At the GGA-PBE level, tetragonal SnF2 (space group No. 92) (+1% biaxial strain in the (110) plane) shows a calculated VBM–CBM gap of 3.30 eV.
At the LDA level, cubic ZrPbO3 (space group No. 221) (on the lattice of PbTiO3) shows a calculated VBM–CBM gap of 2.36 eV.
According to GGA-PBEsol, orthorhombic ordered Hf0.25Zr0.75O2 (space group No. 25) (-3% biaxial strain in the (001) plane) has a calculated VBM–CBM gap of 4.24 eV.
At the HSE level, trigonal TiSi3O8 (space group No. 156) (+2.4% uniaxial strain along [1-100]) shows a calculated VBM–CBM gap of 6.03 eV.
At the GW (G₀W₀@PBEsol) level, cubic SrTiO3 (space group Pm-3m) shows a calculated VBM–CBM gap of 3.29 eV. In experiments on SrTiO3 (Pm-3m), the band gap is 3.3 eV (cubic perovskite, indirect, approximate).
According to LDA, rhombohedral Zn4PbSeTe4 (space group No. 160) has a calculated VBM–CBM gap of 0.26 eV.
According to HSE03, 2H-WSe2 (space group P63/mmc) has a calculated VBM–CBM gap of 1.18 eV. In experiments on it, the band gap is 1.2 eV (2H).
According to GGA-PBE, CoPd3Ni2 (space group Amm2) (+3% biaxial strain in the (001) plane) has a calculated VBM–CBM gap of 0.00 eV.
According to r²SCAN, rhombohedral TaBiBa2O6 (space group No. 148) (-0.8% biaxial strain in the (0001) plane) has a calculated VBM–CBM gap of 2.90 eV. In experiments on TaBiBa2O6 (R-3), the band gap is 3.2 eV (film, 40 nm, optical absorption).
At the r²SCAN level, YSc3GaN5 (space group R3m) (on the lattice of YSc3InN5) shows a calculated VBM–CBM gap of 0.80 eV.
According to PBE+D3(BJ), monoclinic ordered Hf0.5Ti0.5S2 (space group No. 10) (at 2 GPa) has a calculated VBM–CBM gap of 0.00 eV.
At the GGA-PBEsol level, rhombohedral HgSbS2 (space group No. 166) (on the lattice of AuSbS2) shows a calculated VBM–CBM gap of 0.00 eV.
At the LDA level, hexagonal NiSe (at 2.5 GPa) shows a calculated VBM–CBM gap of 0.00 eV.
According to HSE, cubic Ca3GeS (space group No. 221) has a calculated VBM–CBM gap of 0.54 eV.
According to HSE06@PBE, hexagonal HfC (space group No. 186) has a calculated VBM–CBM gap of 1.52 eV.
At the GFN1-xTB (tight binding) level, hexagonal MoTiS4 (space group No. 187) (-4.5% biaxial strain in the (0001) plane) (remark: doubtful: it relaxed to a cell whose proportions differ from the given one's by over 8%) shows a calculated VBM–CBM gap of 0.18 eV.
According to GGA-PBEsol, rhombohedral ordered In0.5Ga0.5Se (space group No. 160) has a calculated VBM–CBM gap of 0.25 eV.
At the revTPSS level, Sr2CuO3 (space group Immm) (+1.5% uniaxial strain along [010], other dimensions held) shows a calculated VBM–CBM gap of 0.00 eV. In experiments on unstrained Sr2CuO3 (Immm), the optical gap is 1.5 eV (roughly, the absorption edge, at an unstated temperature).
According to r2SCAN+rVV10, rhombohedral B6O (space group No. 166) (-0.8% uniaxial strain along [1-100]) has a calculated VBM–CBM gap of 2.11 eV.
According to LDA, trigonal ordered Ge0.5Si0.5P (space group No. 156) (at 0.5 GPa) has a calculated VBM–CBM gap of 0.85 eV.
According to HSE06@PBE, tetragonal TeI2 (space group No. 136) (at 0.5 GPa) has a calculated VBM–CBM gap of 0.90 eV.
At the HSEsol level, tetragonal LiKTe (space group No. 129) (+3% biaxial strain in the (001) plane) shows a calculated VBM–CBM gap of 3.21 eV.
According to GGA-PBEsol, monoclinic Ti2ZrPb3O9 (space group No. 6) has a calculated VBM–CBM gap of 2.03 eV.
At the r²SCAN level, tetragonal In2ZnS4 (space group No. 82) shows a calculated VBM–CBM gap of 2.10 eV. When In2ZnS4 (phase not stated) is measured, the band gap is 2.96 eV (single crystal, 80 K, cathodoluminescence).